Computed values

compound  symmetry  system  functional  remark  result  experiment
orthorhombic VCoAg  Imm2, orthorhombic  (100) slab, 5.9 Å slab  PW91  doubtful  vacuum work function 4.25 eV  -
hexagonal CrNbC2  P-6m2, hexagonal  -  MACE-MPA-0 (machine-learned potential)  -  formation energy 0.00 eV/atom  -
trigonal GaAl2P3  P3m1, trigonal  (11-20) slab, 9.6 Å slab  HSE06@PBE  -  computed minimum direct band gap 1.891 eV  -
trigonal WSSe  P-3m1, trigonal  sheet, 4-layer-thick film  DFT-LDA  -  electron effective mass 0.54 m_e  -
Sb4Se3Te3  C2/m  -  DFT (PBE)  -  K_0 16 GPa  -
monoclinic FePtSi2  P21, monoclinic  (001) slab, 9.3 Å slab  DFT (PBEsol)  doubtful  surface energy σ 1.86 J/m2  -
monoclinic Bi4Sb4Te3Se3  Cm, monoclinic  -  DFT (PBEsol)  doubtful: it includes the strain energy of another functional's geometry  enthalpy of mixing ΔH_mix from the C2/m end members Bi8Te3Se3 and Sb8Te3Se3 3.799 meV/atom  -
trigonal Au3AgIn  P3m1, trigonal  neutral missing gold atom (next to 2 Ag, 6 Au and 3 In), 30-atom cell, chemical potentials of the pure elements  vdW-DF2  doubtful: it includes the strain energy of another functional's geometry  E_f -1.29 eV  -
trigonal PbSi11  P3m1, trigonal  substitutional arsenic impurity at the silicon site (site 5 of 11), 1 of 44 replaced  DFT (PBE)  doubtful: it includes the strain energy of another functional's geometry  substitutional energy 0.48 eV  -
cubic MgSn3Se4  Pm-3m, cubic  -  MACE-MPA-0 (machine-learned potential)  doubtful: the cell and its end members may not have kept one structure  enthalpy of mixing ΔH_mix from the Fm-3m end members SnSe and MgSe 57.36 meV/atom  -
wurtzite cadmium(II) oxide  -  (11-20) slab, 3.6 Å slab  r2SCAN meta-GGA  -  conduction band minimum below the vacuum level 4.34 eV  -
2H-germanium  -  -  DFT (PBE)  -  average volume per atom 23.8 A^3/atom  Ge (Fd-3m): volume = 22.64 Å³/atom (298 K, diffraction)
tetragonal WO3 (tungstic oxide)  P4/nmm, tetragonal  -  DFT (PBEsol)  doubtful  average nearest-neighbor distance 1.822 Å  -
trigonal MgCdZn2O4  P3m1, trigonal  -  HSE06 hybrid DFT  -  computed bandgap energy 2.00 eV  -
rhombohedral Be2Co4GaGe  R-3m, rhombohedral  (11-20) slab, 9.6 Å slab  DFT (PBE)  -  vacuum work function 4.64 eV  -
monoclinic CdFeBr4  C2/m, monoclinic  -  r2SCAN+rVV10  doubtful: it includes the strain energy of another functional's geometry  formation energy -1.06 eV/atom  -
monoclinic Al5InPAs5  Pm, monoclinic  -  DFT (PBEsol)  -  directional harmonic mean hole mass ⟨1/m_h*⟩⁻¹ 0.233 m_e; enthalpy of mixing ΔH_mix from the Pm end members In6PAs5 and Al6PAs5 11.04 meV/atom  -
rhombohedral MgZnSn2O6  R3, rhombohedral  -  DFT-LDA  -  K_0 171 GPa  -
trigonal SnGe3  P3m1, trigonal  (11-20) slab, 10.4 Å film with H-terminated surfaces  DFT-LDA  -  conduction band minimum below the vacuum level 3.69 eV  -
rhombohedral Sc2YInO6  R3, rhombohedral  -  DFT (PBE)  -  computed bandgap energy 4.00 eV  -
Li16Ta2P8O  R-3  -  DFT (PBEsol)  -  formation energy -0.82 eV/atom  -
trigonal InAlN2  P3m1, trigonal  ε_biaxial = +1.6%, strain plane (0001) in the ordered-cell basis  r2SCAN meta-GGA  -  computed widest DOS gap near the Fermi level E_F 1.425 eV; computed E_LUMO − E_HOMO 1.425 eV  Al0.5In0.5N (alloy, wurtzite, P63mc): optical gap = 2.56 eV (film, sputtered on sapphire, degenerate n-type 10^20-10^21 cm-3, Burstein-Moss shifted)
orthorhombic TiNb2CN2  Imm2, orthorhombic  (010) slab, 8.7 Å slab  DFT (PBE)  -  vacuum work function 3.12 eV  -
monoclinic In2TeSe  Cm, monoclinic  sheet, 2-layer-thick film  HSE06@PBE  -  computed bandgap energy 1.52 eV  -
monoclinic MgGeO3 (magnesium metagermanate)  C2/m, monoclinic  -  HSE06 hybrid DFT  -  computed minimum direct band gap 4.548 eV  MgGeO3 (Pbca): optical gap = 5.68 eV (polycrystal, 295 K, diffuse reflectance)
monoclinic MgHg2  C2/m, monoclinic  (001) slab, 20.3 Å slab  DFT (PBE)  doubtful: the cells may differ in a second way, such as a distortion that only some of them made, so their differences needn't come from the stated change  vacuum work function 2.72 eV  -
Si3C  P3m1  N substituting for C (site 1 of 3), 8.33% N  DFT (PBEsol)  -  average DOS within approximately ±0.4 eV of the Fermi level 0.221 states/eV per atom  -
CdI2-type magnesium diiodide  -  sheet, 4-layer-thick film  PBE+D3(BJ)  -  computed bandgap energy 3.57 eV  -
monoclinic HfTiO4 (hafnium titanate)  P2/c, monoclinic  (001) slab, 10.2 Å slab  DFT (PBE)  -  surface energy σ 1.18 J/m2  -
ferroelectric LN  R3c, rhombohedral  (11-20) slab, 5.1 Å slab  SevenNet-l3i5 (machine-learned potential)  -  surface energy σ 0.78 J/m2  -
NaO2 (sodium hyperoxide)  -  (010) film, approx. thickness 8 Å, S instead of the outermost O  DFT (PBEsol)  -  average nearest-neighbor distance 1.762 Å; thickness between the outermost atoms 7.660 Å; distance from a substituted site to the nearest host atom in the film 1.584 Å  -
LuN  Fm-3m  -  HSE06 hybrid DFT  -  computed bandgap energy 1.15 eV  band gap = 1.6 eV (rock-salt)